GFN1-xTB (tight binding) run on 19H-SiC, (11-20) in-plane biaxial strain of +1.5% finished: calculated smallest direct gap = 2.998 eV [expt.: unstrained SiC (3C, F-43m): smallest direct gap 6.0 eV (298 K)]
GLLB-SC run on cubic Cd4Te3Se (space group P-43m, no. 215), (111) in-plane biaxial strain of -1% finished: calculated smallest direct gap = 1.127 eV
HSE06@PBE run on monoclinic YTaO4 (space group P21, no. 4), (001) in-plane biaxial strain of +2.4% finished: calculated smallest direct gap = 5.048 eV [expt.: unstrained YTaO4 (C2/c): band gap 5.0 eV (transmittance)]
HSE06@PBE run on orthorhombic Pb2OBr2 (space group Cmmm, no. 65) finished: calculated smallest direct gap = 2.288 eV
PBE0 run on monoclinic WMoSi4 (space group P2, no. 3), +1.5% biaxial (100) strain at constant perpendicular cell length (remark: doubtful: the step to a band edge, which was taken from another method's bands, may not hold here) finished: calculated smallest direct gap = 1.707 eV
DFT (PBEsol) run on monoclinic In3AlN4 (space group Pm, no. 6), uniaxial ε_[100] = +2%, ε⊥ = 0 finished: calculated smallest direct gap = 0.228 eV
GW (G0W0@PBE) run on wurtzite GaAs (space group P63mc, no. 186) finished: calculated smallest direct gap = 0.928 eV [expt.: GaAs (zincblende, F-43m): band gap 1.42 eV (300 K, spectroscopic ellipsometry)]
optB88-vdW run on rhombohedral Mg5Zn3O8 (space group R3m, no. 160) finished: calculated smallest direct gap = 2.558 eV
DFT (r2SCAN) run on hexagonal AlPO4 (space group P63mc, no. 186) finished: calculated smallest direct gap = 5.953 eV
HSE06@PBE run on Sn2PtS2Se4, 2D sheet, biaxially strained in plane by +3.2% finished: calculated smallest direct gap = 2.022 eV
HSE06@PBE run on cubic Ca3PCl3 (space group Pm-3m, no. 221), [110]–[001] shear strain: +3.6% finished: calculated smallest direct gap = 2.752 eV
hybrid DFT (HSE06) run on trigonal InGa3Se4 (space group P3m1, no. 156), fixed InGa3S4 cell finished: calculated smallest direct gap = 2.193 eV
hybrid DFT (HSE06) run on rhombohedral Cu2O (space group R-3m, no. 166), +2.4% uniaxial strain parallel to [1-100] finished: calculated smallest direct gap = 2.651 eV [expt.: unstrained Cu2O (cuprite, Pn-3m): band gap 2.17 eV]
HSEsol run on Ti4S7Se (space group Pm), on the lattice of Sn4S7Se finished: calculated smallest direct gap = 1.256 eV
DFT (PBEsol) run on MoTe2, 2D sheet finished: calculated smallest direct gap = 1.175 eV
PBE0@PBE run on trigonal AgAlS2 (space group P3m1, no. 156), +1% uniaxial strain parallel to [1-100] finished: calculated smallest direct gap = 3.725 eV [expt.: unstrained AgAlS2 (chalcopyrite, I-42d): band gap 3.13 eV]